First-principles data

We ran DFT-r2SCAN on a neutral Nb vacancy defect (site 1 of 2) in PtIrMo4Nb2 in Pm (supercell size: 32 atoms, reference: pure elements) and found that its formation energy is 3.0 eV. We ran revTPSS on a (010)-oriented surface of Zn2CdMgO4 in Amm2 (12.0 Å thick layer) and found that its work function φ is 5.3 eV. When Al3GaTi2Zr2 in P2/m is calculated with DFT-r2SCAN, the atomic volume is 18 Å³/atom. When a Pb-for-Ga substitution (site 3 of 3) in Ga3In2P5 in Cm (11.1% Pb-doped) is calculated with DFT-PBE (remark: doubtful), the total magnetic moment per cell is 0.228 Bohr magnetons and the maximum spin magnetic moment on a single atom is 0.024 Bohr magnetons. We ran DFT-PBEsol on TiZrO4 in I-4m2 (biaxially strained by -1% in the (001) plane) and found that its cell length a is 3.848 angstrom and its unit cell dimension c is 10.25 angstrom. As measured, GeO2 (P3221) has a volume of 13.53 Å³/atom (diffraction). We ran rigid-ion Morse (force field) on α-quartz GeO2 in P3221 and found that its atomic volume is 17 Å³/atom. When NbScO4 (P2/c) is measured, the band gap is 4.8 eV (monoclinic wolframite-type, powder, UV-vis diffuse reflectance). When wolframite-type NbScO4 in P2/c is calculated with DFT-HSE06, the theoretical Eg is 5.1 eV. We ran DFT-PBE on Sn2Ag3Au3 in P-6m2 (remark: doubtful) and found that its average DOS within approximately ±0.4 eV of the Fermi level is 0.276 states/eV per atom. We ran DFT-PBEsol on a N-for-C substitution (site 2 of 2) in Al2Ta3Zr3C4 in P-3m1 (25% N-doped) and found that its average DOS within approximately ±0.4 eV of the Fermi level is 0.341 states/eV per atom. We ran DFT-PBE on a neutral Ni vacancy defect (8-fold site) in CaCu5-type Ni5Y (cell size N_atoms = 36) and found that its mean radial shift ⟨Δr⟩ of the defect's first neighbours (negative if inward) is -0.031 angstrom and its maximum host-atom displacement is 0.050 angstrom. When the (010) surface of monoclinic HfO2 in P21/c (7.7 Å film) is calculated with DFT-PBEsol, the surface energy per unit area is 2.7 J/m2. When TaNbRu2 in P4/mmm is calculated with DFT-r2SCAN, the atomic volume is 16 Å³/atom. When a (100)-oriented surface of NiCoSi4 in Pmmn (5.7 Å thick layer) is calculated with DFT-PBEsol, the average DOS within approximately ±0.2 eV of the Fermi level is 0.496 states/eV per atom. When GaInPAs in P3m1 is calculated with HSE06@PBE, the theoretical Eg is 0.7 eV. When La2O3 (P-3m1) is measured, the electron affinity is 1.9 eV. We ran DFT-HSE06 on a (001)-oriented surface of hexagonal La2O3 (12.1 Å thick layer) and found that its electron affinity χ is 1.1 eV. We ran DFT-PBE on the (100) surface of Rh3Ni2 in C2/m (3.8 Å film) and found that its avg. NN distance rNN is 2.519 angstrom, its slab thickness between the outermost nuclei is 2.763 angstrom and its minimum atomic pair distance r_min is 2.500 angstrom.